- AsBiSb$_2$Sn$_2$Zn$_2$ (P1, #1), -2.4% [001] uniaxial strain: SevenNet-l3i5 (machine-learned potential) energy difference ΔE with respect to the unstrained lattice 1.964 meV atom⁻¹, axial stress under uniaxial loading (tensile positive) -0.807 GPa
- BaO$_3$Sr$_3$ (Imm2, #44), (001)-plane biaxial strain: +1%, cell clamped out of plane: HSE06 calculated E$_g$ 0.60 eV
- MgSeTeZn (R3m, #160): r2SCAN mean atomic volume 27.7 Å3/atom
- Ag$_{12}$Mn$_3$Sc (P4/mmm, #123): PBEsol (remark: not the ground state) formation enthalpy 0.14 eV/atom
- SbSe$_4$Te (C2/m, #12), R$\bar{3}$m site ordering: LDA mean density of states in a window of roughly ±0.4 eV centred on E$_F$ 0.330 states/eV per atom
- C$_4$H$_8$N$_{10}$O$_8$ (P$\bar{1}$, #2), external pressure of 6 GPa: HSE06+BSE ground-state direct-exciton binding energy 1.689 eV, first bright exciton energy E$_X$ 2.437 eV
- Ga$_5$Ru$_2$Sr (Immm, #71): PET-OMat-S (machine-learned potential) formation enthalpy -0.31 eV/atom
- Fe$_4$MnPd$_4$Pt$_3$ (Pmmm, #47): MACE-MPA-0 (machine-learned potential) (remark: not the ground state) mean atomic volume 14.5 Å3/atom
- Hf$_6$InPbZn$_4$ (I4/mmm, #139), biaxially strained by +2% in the (001) plane: r2SCAN mean density of states in a window of roughly ±0.4 eV centred on E$_F$ 0.701 states/eV per atom, average in-plane stress (tensile positive) 2.515 GPa
- Cu2ZnIn2Se5 (Cm): PBEsol calculated E$_g$ 0.00 eV
- NbTaAl (P63/mmc): mBEEF formation enthalpy -0.19 eV/atom
- ordered In$_{0.6}$Ga$_{0.4}$P (I$\bar{4}$m2, #119): MACE-MPA-0 (machine-learned potential) modulus of rigidity (Hill average) 34.42 GPa, E$_{Hill}$ 89.19 GPa, C11 122.6 GPa, C12 35.60 GPa, C13 57.53 GPa, C33 108.7 GPa
- BaCl$_3$Rb (P4/mbm, #127): r2SCAN formation enthalpy -2.56 eV/atom
- wurtzite MgS: G0W0+BSE n(589 nm) with excitonic effects 2.097; vs measured: MgS (B1, Fm-3m): refractive index 2.271 (at 589 nm)
- ordered HgSi$_{0.25}$Ge$_{0.75}$ (Pmm2, #25): PET-MAD-S 1.6 (machine-learned potential) (remark: without LO-TO splitting) ω$_{max}$(Γ) 381 cm⁻¹
- ordered ZnSe$_{0.125}$Te$_{0.875}$ (Pmm2, #25): PBEsol directional harmonic mean hole mass ⟨1/m$_h$*⟩⁻¹ 0.208 mₑ, median of the optical transition energies 4.459 eV
- CoMn$_3$Si$_4$Y$_2$ (P$\bar{4}$m2, #115): PBEsol formation enthalpy -0.72 eV/atom
- ordered Sc$_{0.2}$Al$_{0.8}$N (Immm, #71): LAK directional harmonic mean hole mass ⟨1/m$_h$*⟩⁻¹ 0.509 mₑ
- Ca3SnF2 (Cmcm), at 2 GPa: r2SCAN mean atomic volume 22.1 Å3/atom
- Be2Mg3Se2Te3 (R3m), on the lattice of Be2Cd3Se2Te3: HSEsol calculated lowest direct band-gap energy E$_{dir}$ 2.083 eV
- Pt2PbSn (Fdd2): MACE-MPA-0 (machine-learned potential) (remark: without LO-TO splitting) ω$_{max}$(Γ) 171 cm⁻¹
- C$_6$F$_{15}$P (R$\bar{3}$, #148), external pressure of 6 GPa: MACE-MPA-0+D3(BJ) (machine-learned potential) mean atomic volume 10.6 Å3/atom; vs measured: C6F15P (R-3) at ambient pressure: volume 12.85 Å³/atom (100 K, diffraction)
- Co$_4$Cu$_3$Ni (R$\bar{3}$m, #166), biaxially strained by +1% in the (10$\bar{1}$0) plane: PET-OMat-S (machine-learned potential) energy difference ΔE with respect to the unstrained lattice 2.019 meV atom⁻¹, average in-plane stress (tensile positive) 2.845 GPa
- Ba$_2$BiO$_2$SbTe$_3$ (Cm, #8): r2SCAN (remark: doubtful) electron effective mass 0.28 mₑ